DFT results

Task: estimate the N12-SX result for cubic Hg3PbS4 in P-43m (remark: doubtful: the cell and its end members may not have kept one structure).
Answer: mixing energy relative to HgS and PbS in the F-43m structure 20.59 meV/atom

Task: estimate the PBEsol result for LiHTe in Ama2.
Answer: lowest optical phonon frequency at Γ (imaginary shown as negative) 52.39 cm-1, orientationally averaged electronic relative permittivity εr,∞ 4.306 and long-wavelength refractive index n∞ averaged over polarisation directions 2.075

Q: What does MS1 give for orthorhombic Al3B2P5 in Imm2?
A: The V/N is 17 Å³/atom.

Task: estimate the r2SCAN+SOC result for BaCaSbF in P4/nmm.
Answer: V/N 30 Å³/atom

Q: What does r2SCAN give for monoclinic Cd2Si2P3Sb in C2?
A: The V/N is 23 Å³/atom.

Q: What does PBEsol give for tetragonal CaCrO4 in I41/amd?
A: The V/N is 14 Å³/atom.
In the lab, it shows a volume of 13.89 Å³/atom (diffraction).

Task: estimate the rev-vdW-DF2 result for monoclinic BaSr2CaTe4 in P2/m (-0.5% equibiaxial strain in (100)).
Answer: strain energy 0.359 meV/atom and mean biaxial stress (tension positive) -0.310 GPa

Task: estimate the r2SCAN result for KCsO in P4/nmm.
Answer: lowest optical phonon frequency at Γ (imaginary shown as negative) -48.60 cm-1

Q: What does HSE12 give for HfNi6Al in P-6m2?
A: The mean density of states in a window of roughly ±0.2 eV centred on EF is 0.178 states/eV per atom.

Task: estimate the r2SCAN result for monoclinic Sr6SSe3Te2 in C2/m (constrained to the Ba6SSe3Te2 lattice).
Answer: calculated lowest direct bandgap 2.678 eV

Q: What does HISS give for orthorhombic Na2Pd3Se4 in Fmmm?
A: The V/N is 23 Å³/atom.

Task: estimate the r2SCAN+rVV10 result for tetragonal NbNi2Si3 in P-4m2.
Answer: mean density of states in a window of roughly ±0.2 eV centred on EF 0.472 states/eV per atom

Q: What does HSE06 give for monoclinic Li2CrOCl5 in Cm?
A: The calculated Eg is 2.6 eV.

Q: What does optB88-vdW+SOC give for hexagonal CoPd5 in P-62m?
A: The total magnetic moment per atom is 0.6 Bohr magnetons per atom.

Q: What does HSE06 give for orthorhombic Hf6NbCr2In3 in Cmmm?
A: The mean density of states in a window of roughly ±0.4 eV centred on EF is 0.460 states/eV per atom and the max. Γ phonon freq. (computed cell) is 247.7 cm-1.

Task: estimate the AM05 result for rhombohedral SrNiCuGa in R3m.
Answer: mean density of states in a window of roughly ±0.2 eV centred on EF 0.532 states/eV per atom and average Fermi velocity 5.536 10⁵ m/s

Task: estimate the r2SCAN result for trigonal Ta5VC6 in P-3m1.
Answer: heat of formation -0.7 eV atom⁻¹

Q: What does r2SCAN give for tetragonal YFe2P2 in I4/mmm?
A: The mean density of states in a window of roughly ±0.2 eV centred on EF is 0.364 states/eV per atom.

Q: What does HSE06 give for palmierite-type Ba3Nb2O8 in R-3m (-0.8% biaxial strain in the (0001) plane)?
A: The calculated lowest direct bandgap is 6.260 eV.

Task: estimate the LDA result for trigonal WTa2S5Te in P3m1.
Answer: V/N 19 Å³/atom

Task: estimate the DD-RSH-CAM result for rhombohedral LuCuSe2 in R-3m.
Answer: calculated lowest direct bandgap 3.908 eV

Task: estimate the HSE06+D3(BJ) result for Bi2Te3-type In2Te3 (uniaxial strain ∥ [11-20]: +4.5%).
Answer: mean density of states in a window of roughly ±0.2 eV centred on EF 0.177 states/eV per atom, strain energy 11.39 meV/atom and longitudinal stress in uniaxial tension (+) or compression (−) 2.603 GPa

Task: estimate the r2SCAN result for tetragonal ZrGaSe in P4/nmm.
Answer: V/N 19 Å³/atom

Task: estimate the r2SCAN result for tetragonal VTa3 in P4/mmm.
Answer: theoretical density 14.53 g/cm^3, ⟨dNN⟩ 2.804 angstrom, a-axis length 4.573 angstrom, lattice constant c 3.245 angstrom and mean distance d_avg of the 8 nearest atoms from the Ta site 2.804 angstrom

Task: estimate the r2SCAN+D3(BJ) result for monoclinic AsSeCl in P21/m.
Answer: V/N 25 Å³/atom

Q: What does OFR2 give for tetragonal Ni2B in I4/mcm (uniaxial strain ∥ [001]: -1.2%)?
A: The mean density of states in a window of roughly ±0.2 eV centred on EF is 0.619 states/eV per atom, the strain energy is 1.202 meV/atom and the longitudinal stress in uniaxial tension (+) or compression (−) is -3.550 GPa.

Task: estimate the AM05 result for cubic CrRu2Ga in Fm-3m (constrained to the CrMn2Ga lattice).
Answer: total magnetic moment per atom 0.2 Bohr magnetons per atom

Q: What does HSE06 give for orthorhombic LaLu3Te4F4 in Imm2?
A: The calculated lowest direct bandgap is 1.606 eV.

Task: estimate the r2SCAN result for tetragonal LaScPt2Zn in I-4m2 (+3% equibiaxial strain in (001)).
Answer: lowest optical phonon frequency at Γ (imaginary shown as negative) 66.13 cm-1

Task: estimate the PBEsol result for tetragonal Sc3Ni2Zn in P4/mmm.
Answer: mean density of states in a window of roughly ±0.2 eV centred on EF 0.657 states/eV per atom

Task: estimate the r2SCAN+rVV10 result for cubic Mg4Co3PtSb4 in P-43m (remark: doubtful: it includes the strain energy of another functional's geometry).
Answer: mixing energy relative to MgCoSb and MgPtSb in the F-43m structure -2.589 meV/atom

Q: What does SevenNet-l3i5 (machine-learned potential) give for CdTl4Sb4Se in R3m?
A: The V/N is 37 Å³/atom.